B2 ScAg by r2SCAN0 => lattice parameter a 3.419 Å [lab value: a = 3.412 Å (CsCl type, 298 K)]
Ni2ZrSn (Fm-3m) by BLYP => lattice parameter a 6.414 Å [lab value: a = 6.27 Å (MnCu2Al type (Heusler), X-ray powder diffraction)]
CsYTe3O8 (R-3) by B3LYP => lattice parameter a 7.455 Å, length of lattice vector c 29.798 Å [lab value: a = 7.377, c = 28.933 Å (298 K, diffraction)]
neodymium dititanate (P2_1) by r2SCAN+D4 => lattice parameter a 7.660 Å, lattice parameter b 5.476 Å, length of lattice vector c 13.061 Å, interaxial angle β 98.51 ° [lab value: a = 7.67, b = 5.46, c = 12.99 Å (on the paper's own axes)]
orthorhombic vanadium pentoxide (Pmmn) by BLYP (remark: it relaxed far from the starting structure) => lattice parameter a 3.597 Å, lattice parameter b 11.529 Å, length of lattice vector c 5.567 Å [lab value: a = 11.51, c = 4.37 Å (single crystal, on the paper's own axes)]
CuAl2-type dimanganese boride by revTPSS => lattice parameter a 5.033 Å, length of lattice vector c 4.134 Å [lab value: a = 5.148, c = 4.208 Å (CuAl2 type, X-ray diffraction)]
L21 Co2MnSi by PBEsol => lattice parameter a 5.562 Å [lab value: a = 5.64 Å (L2_1 Heusler, powder X-ray diffraction)]
Lu5In3 (P6_3/mcm) by PBE => lattice parameter a 8.891 Å, length of lattice vector c 6.386 Å
rock salt scandium nitride (Fm-3m) by rVV10 => lattice parameter a 4.530 Å [lab value: a = 4.505 Å (NaCl type)]
rock salt europium selenide by r2SCAN+D3 => lattice parameter a 6.079 Å [lab value: a = 6.195 Å]
TlHgCl3 (Pnma) by PBE (remark: it relaxed far from the starting structure) => lattice parameter a 10.090 Å, lattice parameter b 4.536 Å, length of lattice vector c 14.309 Å [lab value: a = 9.16, b = 4.355, c = 14.04 Å (powder X-ray diffraction, on the paper's own axes)]
cubic ZrO2 (Fm-3m) by vdW-DF2 => lattice parameter a 5.201 Å [lab value: a = 5.1 Å (cubic, CaO-stabilized, rounded value)]
Ba2YGaTe5 (Cmc21) by PBE+D3 => lattice parameter a 4.448 Å, lattice parameter b 19.973 Å, length of lattice vector c 13.951 Å [lab value: a = 4.441, b = 20.035, c = 14.053 Å (153 K, diffraction, on the paper's own axes)]
rhodium germanide (Pnma) by optB88-vdW => lattice parameter a 5.693 Å, lattice parameter b 3.404 Å, length of lattice vector c 6.432 Å [lab value: a = 5.704, b = 3.215, c = 6.504 Å (orthorhombic MnP-type, Pnma setting, single crystal X-ray diffraction, on the paper's own axes)]
vacancy-ordered double perovskite Cs2TeBr6 (Fm-3m) by r2SCAN-L => lattice parameter a 11.015 Å [lab value: a = 10.919 Å (cubic)]
cubic rubidium borohydride (F-43m) by vdW-DF2 => lattice parameter a 6.996 Å
ytterbium phosphide (Fm-3m) by RPBE => lattice parameter a 5.686 Å [lab value: a = 5.551 Å (diffraction)]
CdI2-type titanium dichloride (P-3m1) by revPBE+D3 => lattice parameter a 3.332 Å, length of lattice vector c 6.008 Å [lab value: a = 3.56, c = 5.88 Å (CdI2 type (C6))]
Tl-2212 (I4/mmm) by SCAN => lattice parameter a 3.849 Å, length of lattice vector c 29.824 Å [lab value: a = 3.855, b = 3.855, c = 29.318 Å]
rock salt magnesium sulfide by r²SCAN => lattice parameter a 5.208 Å [lab value: a = 5.2 Å (298 K, X-ray powder diffraction)]
K2PdSe10 (Pbam) by revPBE+D3 => lattice parameter a 8.097 Å, lattice parameter b 16.157 Å, length of lattice vector c 10.900 Å
3C-silicon carbide by HSE06 => lattice parameter a 4.349 Å [lab value: a = 4.359 Å (3C, 300 K)]
Zr5Ge3 (P63/mcm) by HSEsol => lattice parameter a 8.009 Å, length of lattice vector c 5.535 Å [lab value: a = 8.029, c = 5.594 Å (D8_8)]
BaH2 (Pnma) by AM05 => lattice parameter a 6.737 Å, lattice parameter b 4.128 Å, length of lattice vector c 7.762 Å [lab value: a = 6.782, b = 4.16, c = 7.843 Å (orthorhombic cotunnite-type, 298 K, Pnma setting, neutron powder diffraction, on the paper's own axes)]